Calculated properties

## NaSiSe2 (P2/m), (100) surface
r²SCAN+rVV10 results
E_vac − E_VBM: 3.81 eV

## Pt-Cu compound PtCu2 (Pmmm, No. 47)
r²SCAN results
total magnetic moment per atom: 0.00 Bohr magnetons per atom

## RbCdAs (P4/nmm)
r²SCAN+rVV10 results
bulk modulus K: 29 GPa

## Sc3Bi2I2 (scandium bismuth iodide) (R-3m, No. 166)
r²SCAN+D4 results
volume per atom: 30.3 Å3/atom

## Hg2ZnSe3 (mercury zinc selenide) (Cc, No. 9)
r²SCAN+rVV10 results
volumetric mass density: 7.33 g/cm^3
energy above the lowest-energy combination of other phases: 23 meV per atom
cohesion energy: 2.30 eV per atom

## Co1 P1 Te2 Zr2 (R-3m, No. 166)
r²SCAN results
volume per atom: 20.9 Å3/atom

## pyrochlore scandium pyrosilicate (Fd-3m, No. 227)
HSE06 results
calculated minimum direct band gap: 5.79 eV
volumetric mass density: 4.31 g/cm^3
energy above the lowest-energy combination of other phases: 86 meV per atom
measured: density = 4.28 g/cm³ (pyrochlore)

## CsLu2CuTeSe3 (P3m1), neutral Te vacancy, Te-rich
r²SCAN+rVV10 results
ΔE_f: 2.59 eV

## enargite Cu3AsS4
r²SCANh results
volume per atom: 18.1 Å3/atom
measured: volume = 18.46 Å³/atom (diffraction)

## Ba8 K8 Nb7 Pa1 S32 (Pm, No. 6)
r²SCAN results
enthalpy of formation: -1.70 eV per atom

## Ca4Sn3Te7 (calcium tin telluride) (I4/mmm, No. 139), H_{i}
the study of a defect (r²SCAN+rVV10, against HSE06's band edges) results
defect formation energy (DFE) with E_F at the center of the band gap, under defect-favoring growth conditions: 1.68 eV

## Cu1 P1 S3 (P42/mnm, No. 136), no spin
r²SCAN results
volumetric mass density: 3.01 g/cm^3
cohesion energy: 3.52 eV per atom

## Eu1 Li3 N1 Nb20 O31 (P1, No. 1)
r²SCAN results
volume per atom: 13.4 Å3/atom

## ScAl7O12 (R3), (2-1-13) surface
r²SCAN results
specific surface energy: 1.89 J m⁻²

## RbTi3N4 (rubidium titanium nitride) (P63/mmc, No. 194)
r²SCAN results
volume per atom: 11.6 Å3/atom

## Mo1 Pt2 S16 W3 Zn2 (Cmm2, No. 35)
DD-r²SCANH with spin-orbit coupling results
calculated band gap: 2.16 eV